DFT results

When FeSc$_{2}$Te$_{4}$ [P2/m, No. 10] is calculated with r2SCAN+rVV10, the E$_{form}$ is -1.00 eV atom⁻¹.
When Fe2Ga3Al5 [Pc] is calculated with r2SCAN, the average volume per atom is 14.9 A^3/atom.
When SrCuS$_{2}$O$_{6}$ [P-1, No. 2] is calculated with HSE06, the magnetization M is 0.00 μB per atom.
We ran PBEsol+DMFT at 600 K with a fixed double counting on NiPd$_{6}$Sn [Fm-3m, No. 225] (double counting: fixed, bands: pbesol, kelvin: 600) and found that its percentage of magnetic-ion-derived states at the poorer edge of the DMFT gap E$_{g}$, reported as 0 if E$_{g}$ is zero or set by a wide band is 0.00 %.
We ran r2SCAN on GaHfN [Pm, No. 6] and found that its E$_{form}$ is -1.22 eV atom⁻¹.
We ran r2SCAN on SrAu4S3 [P-1] and found that its calculated E$_{g}$ is 2.09 eV.
We ran r2SCAN+U on CaMnAl2O6 [P21] (remark: the magnetic order is undecided) and found that its largest local moment is 2.68 μB, its μ_0M_s is 0.00 T and its ferromagnetic stabilization energy relative to the lowest competing magnetic order is 0.0 meV per magnetic atom.
We ran r2SCAN on Al$_{3}$NbO$_{6}$ [P1, No. 1] and found that its magnetization M is 0.00 μB per atom.
We ran r2SCAN+U on CoNbF$_{6}$ [P2$_{1}$/c, No. 14] and found that its calculated minimum direct band gap is 0.81 eV.
We ran r2SCAN+rVV10 on the (0001) surface of Zr$_{2}$N$_{2}$Te [P6$_{3}$/mmc, No. 194] and found that its vacuum work function is 5.23 eV.
When KAgNiF$_{6}$ [F-43m, No. 216] is calculated with r2SCAN+U, the magnetization M is 0.00 μB per atom.
When Ga$_{4}$GeSb$_{2}$Se [I-42m, No. 121] is calculated with r2SCAN+rVV10, the bulk elastic modulus is 58 GPa.
When RuTaO$_{5}$ [P4/nmm, No. 129] is calculated with r2SCAN+rVV10, the average volume per atom is 14.4 A^3/atom.
We ran G0W0 with spin-orbit coupling on OsSbTe [P2$_{1}$/c, No. 14] and found that its calculated E$_{g}$ is 1.26 eV.
We ran r2SCAN+DMFT at 600 K with a fixed double counting, paramagnetic on SrFe$_{2}$Si$_{2}$ [I4/mmm, No. 139] (double counting: fixed, bands: r2scan, kelvin: 600) and found that its charge gap of the paramagnetic DMFT solution is 0.0 eV, its m*/m$_{DFT}$ from DMFT is 1.39, its γ$_{DMFT}$ per f.u. is 10.2 mJ/(mol K²), its maximum persistent local magnetic moment along one axis in the paramagnetic state (DMFT) is 0.29 μB and its largest DMFT instantaneous on-site magnetic moment (z component) is 1.66 μB.
When L-antimony(III) oxyfluoride is calculated with HSE06, the calculated minimum direct band gap is 4.33 eV.
When Al$_{5}$N$_{6}$ [Imm2, No. 44] is calculated with r2SCAN, the high-frequency dielectric constant is 4.63, the lowest zone-centre optical mode frequency is 74 cm^-1 and the top of the phonon spectrum at Γ with the LO–TO correction applied is 2269 cm^-1.
We ran r2SCAN on InGaO [P6$_{3}$/mmc, No. 194] and found that its average volume per atom is 19.1 A^3/atom.
When YCoSi2 [R-3m] is calculated with r2SCAN, the E$_{form}$ is -0.74 eV atom⁻¹.
We ran r2SCAN+U on NiAl$_{5}$O$_{6}$(OH)$_{6}$ [Pmn2$_{1}$, No. 31] and found that its average volume per atom is 7.4 A^3/atom.
When Ru3Ge2 [P2/m] is calculated with r2SCAN, the E$_{form}$ is -0.12 eV atom⁻¹.
When NiPt$_{2}$Cd [P4/mmm, No. 123] is calculated with r2SCAN (remark: the magnetic order is undecided), the magnetization M is 0.29 μB per atom.
As measured, In (I4/mmm) has a volume of 26.14 Å³/atom (diffraction). We ran r2SCAN on In [Cmcm] (no spin) and found that its average volume per atom is 26.7 A^3/atom.
We ran r2SCAN on Ca$_{3}$SiSe$_{5}$ [Pbcm, No. 57] and found that its E$_{form}$ is -1.68 eV atom⁻¹.